We ran HSE06+BSE on CaZnSiGeN4 [#82] (+1% isotropic strain within the (001) plane) and found that its n(589 nm) with excitonic effects is 2.358.

When C6H11F6N2P [#14] (at 2 gigapascals) is calculated with rVV10 (remark: doubtful: two programs disagree under rVV10), the electron effective mass is 3.54 m_e.

When Ru3Al2Si (ruthenium aluminum silicide) [#65] (+4.5% biaxial strain parallel to (100), zero out-of-plane strain) is calculated with SCAN+rVV10, the average DOS within approximately ±0.2 eV of the Fermi level is 0.603 states/eV per atom, the ΔE vs. the undeformed cell is 88.02 meV atom⁻¹ and the avg. in-plane stress (+ = tension) is 22.07 GPa.

When SrPdSb3 (strontium palladium antimonide) [#107] is calculated with DFT-r2SCAN, the V/N is 27 Å^3/atom.

When Cs2RuI6 [Fm-3m] (on the lattice of Rb2RuI6) is calculated with DFT-PBEsol (remark: doubtful: the smearing may have much effect on the result), the net spin moment is 0.2 μB/atom.

We ran DFT-PBEsol on Ti2BN [#63] and found that its average DOS within approximately ±0.2 eV of the Fermi level is 0.362 states/eV per atom.

We ran PET-MAD-S 1.6 (machine-learned potential) on BaCdNH [P63mc] (remark: without LO-TO splitting) and found that its highest phonon wavenumber at q = 0 (without LO–TO splitting) is 1446 cm^-1.

When CdAl2C [P63/mmc] is calculated with AM05, the V/N is 14 Å^3/atom.

We ran DFT-r2SCAN on Ta5TiGa2C2 (tantalum titanium gallium carbide) [#38] and found that its volumetric mass density is 12.81 g/cm³, its average distance from each atom to its closest neighbor is 2.256 angstrom, its lattice parameter along the a axis is 8.341 angstrom, its cell parameter along the b axis is 3.220 angstrom, its c-axis lattice parameter is 10.77 angstrom and its ⟨d⟩ from the Ta site to its 2 NNs is 2.189 angstrom.

We ran DFT-PBEsol on CsRhS2 (cesium rhodium sulfide) [#166] (remark: without LO-TO splitting) and found that its highest phonon wavenumber at q = 0 (without LO–TO splitting) is 318 cm^-1.

When CdMg2ZnS4 (cadmium magnesium zinc sulfide) [#156] is calculated with AM05, the frequency of the lowest Γ-point optical mode (negative values denote imaginary frequencies) is 45.61 cm^-1.

We ran DFT-PBEsol on the Ni-Ag-Cu-Sn compound Ni2Ag4Cu3Sn3 [#156] and found that its average DOS within approximately ±0.4 eV of the Fermi level is 0.385 states/eV per atom.

We ran SevenNet-0 (machine-learned potential) on Ba2ScTaO6 [P4/mmm] and found that its elastic stiffness c44 is 83.47 GPa, its Poisson's ratio (Hill) is 0.242, its aggregate compressional wave velocity VP is 6.104 km s⁻¹, its polycrystalline transverse sound velocity is 3.561 km s⁻¹ and its Debye temperature from elastic constants is 483.0 K.

We ran LDA+SOC on Sr2Cu2SiGe3 [#38] and found that its average DOS within approximately ±0.2 eV of the Fermi level is 0.348 states/eV per atom.

We ran DFT-HSE06 on UCo4Al [F-43m] and found that its average DOS within approximately ±0.2 eV of the Fermi level is 0.601 states/eV per atom.

We ran SevenNet-0 (machine-learned potential) on TaRhCoZn [I-4m2] and found that its K0 is 189 GPa.

When C6H6N2O4S [#9] (at 3 gigapascals) is calculated with PET-MAD-S 1.6+D3(BJ) (machine-learned potential), the V/N is 9 Å^3/atom. In the lab, C6H6N2O4S (Cc) at ambient pressure shows a volume of 10.65 Å³/atom (291 K, diffraction).

When Ga2SeTe2 [#44] (uniaxial [100] strain of +2.25%, laterally clamped) is calculated with DFT-PBEsol, the electron effective mass is 0.11 m_e.

When Mo3S2Se4 [#8] (+1.5% isotropic strain within the (001) plane) is calculated with r2SCAN+D3(BJ), the lattice parameter along the a axis is 13.08 angstrom, the cell parameter along the b axis is 3.309 angstrom, the c-axis lattice parameter is 9.893 angstrom, the volumetric mass density is 6.148 g/cm³, the average distance from each atom to its closest neighbor is 2.455 angstrom and the min. Se–1NN distance is 2.517 angstrom.

When Cs2Li2RhO4 [Immm] (+3% biaxial strain in the (001) plane) is calculated with DFT-PBEsol, the computed energy gap is 0.0 eV.

We ran HSE06+D3(BJ) on Sn2ZrS4Se2 [#12] and found that its computed energy gap is 1.0 eV.

We ran DFT-r2SCAN on the Fe-Pd compound FePd3 [#139] and found that its Poisson's ratio (Hill) is 0.350, its aggregate compressional wave velocity VP is 4.953 km s⁻¹, its polycrystalline transverse sound velocity is 2.377 km s⁻¹ and its Debye temperature from elastic constants is 327.1 K.

When the Pd-Ni-Ag-In compound PdNi2AgIn2 [#65] is calculated with MS0 (remark: doubtful: it includes the strain energy of another functional's geometry), the formation enthalpy is 0.0 eV atom⁻¹.

We ran WC on ScB12 [Fm-3m] (at 3 GPa) and found that its V/N is 8 Å^3/atom. Experimentally, ScB12 (Fm-3m) at ambient pressure has a volume of 7.80 Å³/atom (diffraction).

We ran DFT-HSE06 on Al2GaP2As [I4mm] (+1% biaxial strain in the (110) plane) and found that its average DOS within approximately ±0.2 eV of the Fermi level is 0.317 states/eV per atom.

When LaPtSn2Si (lanthanum platinum tin silicide) [#107] is calculated with r2SCAN+SOC, the average DOS within approximately ±0.2 eV of the Fermi level is 0.269 states/eV per atom.

When the Zn-Sn compound Zn8Sn [#139] is calculated with DFT-HSE06, the V/N is 17 Å^3/atom.

We ran vdW-DF2 on the Ti-Zn compound TiZn7 [#225] and found that its average DOS within approximately ±0.4 eV of the Fermi level is 0.575 states/eV per atom.

We ran DFT-PBEsol on the Zr-Ta-Ti compound ZrTaTi6 [#38] and found that its average DOS within approximately ±0.2 eV of the Fermi level is 1.092 states/eV per atom, its polycrystalline shear modulus in the Voigt-Reuss-Hill approximation is 33.06 GPa, its VRH-averaged elastic modulus E is 90.98 GPa, its Poisson's ratio (Hill) is 0.376, its aggregate compressional wave velocity VP is 5.004 km s⁻¹ and its polycrystalline transverse sound velocity is 2.229 km s⁻¹.

When KAlSe2 (potassium aluminum selenide) [#15] is calculated with PET-OMat-S (machine-learned potential), the formation enthalpy is -1.1 eV atom⁻¹.

When the Cu-In compound Cu2In [#12] is calculated with r2SCAN-L, the formation enthalpy is 0.1 eV atom⁻¹. When Cu2In (η, P63/mmc) is measured, the formation enthalpy is -24 kJ/mol.

When NbWMoS6 (niobium tungsten molybdenum sulfide) [#156] (ε_[11-20] = -1.5%, uniaxial) is calculated with MS-B86bl, the average DOS within approximately ±0.2 eV of the Fermi level is 0.281 states/eV per atom.